Q: What does r²SCAN give for rutile OsO2 (shear strain of +5.4% between the [110] and [001] directions)?
A: The electron-phonon coupling parameter is 0.348 and the electronic mean free path at T = 300 K is 9.333 nm.

Task: estimate the GFN1-xTB (tight binding) result for wurtzite InAs ([0001] axis strained uniaxially by -0.8%).
Answer: atomic volume 28 Å³/atom
In experiments on unstrained InAs (F-43m), the volume is 27.79 Å³/atom (diffraction).

Task: estimate the r2SCAN+D4 result for Ca3BPO3 (P63/mmc, No. 194).
Answer: electron effective mass m* 0.93 m0

Task: estimate the vdW-DF-cx result for GeBi2Te4 (R-3m) (-2.4% uniaxial strain along [1-100]).
Answer: calculated energy band gap 0.6 eV
When unstrained GeBi2Te4 (trigonal, R-3m) is measured, the band gap is 0.19 eV.